Compound & Symmetry & System & observed & Functional & Remark & Result \\
\hline
α-Ga2O3 & R-3c & (0001) surface, 9.1 Å film & - & LDA & doubtful: it includes the strain energy of another functional's geometry & surface energy σ 1.2 J m⁻² \\
fluorite CdF2 & Fm-3m & (111) surface, 15.8 Å film & CdF2 (fluorite, Fm-3m): electron affinity = 4 eV (single crystal, photoemission yield) & GGA-PBE & - & CBM depth below vacuum 5.2 eV \\
Pb₃Sn₂SSe₄ & R3m & (11-20) surface, film thickness 6.4 Å & - & r²SCAN & - & CBM depth below vacuum 3.9 eV \\
La2O2Se & P-3m1 & (11-20) surface, 4.0 Å film & - & MACE-MPA-0 (machine-learned potential) & - & surface energy σ 0.8 J m⁻² \\
LaYTe₆ & Amm2 & - & - & PET-OMAD-S (machine-learned potential) & doubtful: it includes the strain energy of another functional's geometry & E_form -0.9 eV/atom \\
body-centered cubic Mo & - & (110) surface, film thickness 6.7 Å & bulk Mo (Im-3m): band gap = 0 eV (a metal, no gap) & r²SCAN+D3(BJ)-ATM+SOC & - & calculated band gap 0.0 eV \\
TaMoN₂ & P-6m2 & point defect Ta_Mo (q = 0), 36-atom supercell, elemental reference states & - & GGA-PBE & doubtful: it includes the strain energy of another functional's geometry & defect formation energy -1.9 eV \\
MgZn₃O₄ & Cm & (010) surface, film thickness 4.9 Å & - & MACE-MPA-0 (machine-learned potential) & - & surface energy σ 1.1 J m⁻² \\
TaSiC2 & P3m1 & In substituting for Ta (site 1 of 4), 1 in 12 & - & MACE-MPA-0 (machine-learned potential) & - & ΔE_sub 1.7 eV \\
GaBS₂ & P-6m2 & point defect C_B, -1.2% biaxial strain in the (0001) plane (indexed on the ordered cell), 12.5% C doping & - & LDA & doubtful: the moment doesn't fit the electron count, so bands are partly filled on this k-mesh & total spin moment m_s of the cell 0.872 μ_B; largest on-site spin moment 0.461 μ_B \\
Ge2N2O & Cmc21 & (110) surface, 19.7 Å film & - & LDA & - & ionisation energy 6.7 eV \\
MgZnNF & P-6m2 & (11-20) surface, film thickness 7.0 Å & - & LAK & - & CBM depth below vacuum 3.0 eV \\
B11 TiCu & - & (001) surface, film thickness 11.8 Å & - & r²SCAN & - & work function Φ 4.3 eV \\
chalcostibite CuSbS₂ & - & (010) surface, film thickness 3.8 Å & - & PET-MAD-S 1.6 (machine-learned potential) & - & surface energy σ 0.2 J m⁻² \\
wurtzite AlSb & P6₃mc & (10-10) surface, film thickness 3.8 Å & AlSb (F-43m): ionisation energy = 5.2 eV & AM05 & - & ionisation energy 5.0 eV \\
YGa₂ & P6/mmm & - & formation enthalpy = -204.3 kJ/mol, or -0.7058 eV/atom (powder, high-temperature direct synthesis calorimetry) & GGA-PBEsol & doubtful: it includes the strain energy of another functional's geometry & E_form -0.7 eV/atom \\
SbNbS₄ & P-6m2 & point defect Br_S (next to 3 Sb), 1 of 16 replaced & - & GGA-PBE & doubtful & DOS within ~0.4 eV of E_F 0.538 states/eV per atom \\
Sn₃S₂Se₄ & Cm & two-dimensional (2D) nanosheet, number of layers: 1 & - & LDA & - & calculated E_g^dir 0.789 eV \\
FePtPd2Ni4 & P4mm & neutral Pd vacancy, 32-atom cell, from the pure elements & - & GGA-PBEsol & - & defect formation energy 1.5 eV \\
TiTaNb₂N₄ & P3m1 & point defect Sb_Ta, 1 of 4 replaced & - & GGA-PBE & - & DOS within ~0.4 eV of E_F 0.321 states/eV per atom \\
MgIr₂Si & Fm-3m & point defect Mg_Si (q = 0), supercell of 32 atoms & - & GGA-PBEsol & - & DOS within ~0.4 eV of E_F 0.152 states/eV per atom \\
CuPt-ordered InAlP2 & R3m & neutral P vacancy (next to 3 Al and 1 In), 28-atom cell & - & GGA-PBE & - & average outward relaxation of the first-neighbor shell around the defect -0.086 angstrom; largest atomic shift in the host crystal 0.887 angstrom \\
W₃GeSi₅ & Fmm2 & (100) surface, film thickness 9.1 Å & - & r²SCAN+SOC & - & calculated band gap 0.0 eV \\
SnTeSe & - & two-dimensional (2D) nanosheet & - & r²SCAN & doubtful & CBM depth below vacuum 5.4 eV \\